Calculated properties

Crystal & Symmetry & Case & Functional & Remark & Result & experiment \\
\hline
N$_{5}$NbTa$_{2}$V$_{2}$ & P3m1 & neutral vanadium-on-Ta antisite (site 1 of 2), calculated in a cell of 40 atoms & r²SCAN+D3(BJ)-ATM & - & average DOS within approximately ±0.4 eV of the Fermi level 0.128 states/eV per atom & - \\
Ba$_{3}$OSb$_{2}$ & Pbam & - & DFT (r2SCAN) & - & a-axis length 12.54 Å; unit cell dimension b 12.80 Å; c lattice constant 5.117 Å & a = 12.423, b = 12.63, c = 5.101 Å (293 K, diffraction, on the paper's own axes) \\
ordered Mg$_{0.5}$Hg$_{0.5}$S(010) slab & Pmc2$_{1}$ & slab thickness = 14.0 Å & HSEsol & - & electron affinity 4.51 eV & - \\
InNb$_{3}$(110) slab & P4/mmm & slab thickness = 4.8 Å & DFT (r2SCAN) & - & surface energy 1.79 J/m^2 & - \\
V3Cr5 & Im-3m & - & DFT-PBEsol & - & average DOS within approximately ±0.4 eV of the Fermi level 0.762 states/eV per atom & - \\
Cd$_{2}$MgTe$_{3}$ & Cc & - & DFT (r2SCAN) & - & CBM effective mass 0.14 m₀ & - \\
TiBi & P4/nmm & - & DFT (r2SCAN) & doubtful: it includes the strain energy of another functional's geometry & enthalpy of formation -0.22 eV atom⁻¹ & - \\
In$_{8}$MgSe$_{7}$ & P3m1 & pair in the far arrangement & hybrid DFT (HSE06) & doubtful: it includes the strain energy of another functional's geometry & pair interaction energy E$_{int}$ (negative values indicate attraction) -1.284 eV & - \\